DFT results

At the GGA-PBE level, Rb2PtAs2 (space group Cmcm) shows a calculated lowest direct bandgap of 0.42 eV.
At the r2SCANh level, AgCuSiS3 (space group Cc) shows a calculated lowest direct bandgap of 2.67 eV, a density ρ of 4.23 g/cm3 and an energy relative to competing phases of 10 meV/atom.
At the DD-r2SCANH with spin-orbit coupling level, Li2ZnSiSe4 (space group Pc) shows a DD-r²SCANH Eg(min. direct) − Eg(fundamental) of 0.12 eV.
At the r²SCAN level, CeRuTe (space group F-43m) shows a density ρ of 8.64 g/cm3, an energy relative to competing phases of 338 meV/atom and a cohesive energy (E_coh) of 4.99 eV atom⁻¹.
At the r²SCAN level, Sr6Ni2O9 (space group I4/m) shows a magnetic moment of 0.0 μ_B/atom.
At the r2SCAN+U level, CoTa2O6 (space group Fddd) shows a shear modulus G of 49 GPa and a Young's modulus E of 135 GPa.
According to GGA-PBE, LiTlF2 (space group C2/c) has a magnetic moment of 0.0 μ_B/atom.
At the r2SCAN0 level, Fr2NaLaCl6 (space group Fm-3m) shows a formation enthalpy of -2.5 eV atom⁻¹.
According to r²SCAN, VCo5Pt2 (space group Pmmm) has a density ρ of 12.34 g/cm3, an energy relative to competing phases of 70 meV/atom, a cohesive energy (E_coh) of 5.12 eV atom⁻¹ and an electronic DOS g(EF) of 0.84 per eV per atom.
At the r²SCAN level, Sc3NiAl3Si2 (space group P-62m) shows a volume per atom of 16 Å^3/atom.
At the HSE06+D3 level, LaZrO2N (space group P2_12_12_1) shows a calculated energy gap of 3.6 eV. In the lab, LaZrO2N (Pnma) shows a band gap of 2.8 eV.
At the r²SCAN level, NaMnAs (space group P4/nmm) shows a density ρ of 4.13 g/cm3, an energy relative to competing phases of -173 meV/atom and a cohesive energy (E_coh) of 3.07 eV atom⁻¹. In experiments on it, the density is 4.09 g/cm³ (Cu2Sb type, measured density).